Simulation summary

| Compound | Space group | Functional | Result | measured |
|---|---|---|---|---|
| triclinic NiRhF7 | P-1, no. 2 | r2SCAN+U | largest atomic magnetic moment 1.75 μB; magnetic polarization J 0.35 T; energy advantage of parallel spin alignment over the best alternative arrangement 1 meV per magnetic atom | - |
| Mn4SnSe2 | I4/mmm | DFT-r2SCAN | largest atomic magnetic moment 4.11 μB; magnetic polarization J 0.00 T; energy advantage of parallel spin alignment over the best alternative arrangement -300 meV per magnetic atom | - |
| monoclinic FeO(OH) (iron oxyhydroxide) | P2_1/c, no. 14 | r2SCAN+U | largest atomic magnetic moment 3.99 μB; magnetic polarization J 0.00 T; energy advantage of parallel spin alignment over the best alternative arrangement -168 meV per magnetic atom | FeO(OH) (Pnma): ordered moment 4.45 μB (for Fe, at 15 K, by neutron diffraction, on a powder); FeO(OH) (goethite, Pnma): saturation magnetisation 0.0025 T (weak parasitic ferromagnetism, approximate) |
| orthorhombic URuSi | Pnma, no. 62 | DFT-r2SCAN | largest atomic magnetic moment 1.73 μB; magnetic polarization J 0.00 T; abs((N_↑ − N_↓)/(N_↑ + N_↓)) at E_F 0.0 %; energy advantage of parallel spin alignment over the best alternative arrangement -23.9 meV per magnetic atom | - |